First-principles data

compound, symmetry, system, theory, remark, result, lab value
Cd₃Hg₅, C2/m, -, r2SCAN+rVV10, -, E_f 0.01 eV per atom, -
In₂SbP, P4̄m2, -, HSE06, -, computed smallest valence-to-conduction band separation at the same k-point 0.35 eV; computed band gap in the presence of spin-orbit coupling 0.16 eV; ρ_calc 5.27 g cm⁻³; energy relative to the most stable decomposition products 56 meV atom⁻¹, -
CsScSe₂O₆, P6₃mc, -, r2SCAN+rVV10, -, computed Eg 4.66 eV, "CsScSe2O6 (Pnma): optical gap = 5.2 eV (298 K, UV-vis diffuse reflectance)"
NiCu₁₆La₇O₃₂, P1, -, r2SCANh, the magnetic order is undecided, net magnetization 0.09 μB per atom, -
Zn₂BaO₃(110) surface, Cmc2₁, -, r2SCAN+rVV10, about 0.8 eV more on a face of like energy, ionisation potential from a semi-local functional 4.15 eV; semilocal electron affinity χ = E_vac − EC 1.77 eV, -
GaYBa₂Te₅, Cmc2₁, -, "the study of doping limits (r2SCAN+rVV10, against HSE06's band edges)", -, n-type doping limit (E_CBM − EF) -0.45 eV; p-type Fermi-level pinning energy above the valence-band maximum 0.05 eV; doping limit (lesser of n-type and p-type) -0.45 eV, -
AlNbHfC, P3̄m1, -, r2SCAN, -, B0 162 GPa, -
W₈Cu₃Y₄KO₃₂, C2, -, HSE06, -, E_f -2.35 eV per atom, -
Mg₂BiO₄, Fd3̄m, -, "r2SCAN, at 0 K, by one route", -, spontaneous polarization Ps 0 μC cm⁻², -
N₈Te₆, R3̄, spin polarisation off, r2SCAN, -, V/N 18.2 Å³/atom, -
chalcopyrite CuBSe₂(102) surface, -, -, the study of adsorption in HSE06+D4 (starting from r2SCAN's structures), -, CO adsorption energy (HSE06+D4) -0.81 eV, -
GaLa₂N₃(101̄) surface, C2/c, -, r2SCAN, -, E_vac − E_VBM 3.37 eV, -
OsIn31P32, P-43m, -, r2SCANh, -, E_f -0.36 eV per atom, -
TiCoGe, P-62m, -, r2SCAN, -, site magnetic moment (max.) 1.18 Bohr magnetons; saturation magnetisation μ_0M_s 0.00 T; Fermi-level spin polarization magnitude 0.00 %; magnetic energy difference ΔE = E_other − EFM (lowest-energy other order) -41 meV per magnetic atom, -
HgCd4S5, R3m, -, HSE06, -, net magnetization 0.00 μB per atom, -
InTi₂N MAX phase, -, -, r2SCAN+rVV10, -, net magnetization 0.00 μB per atom, -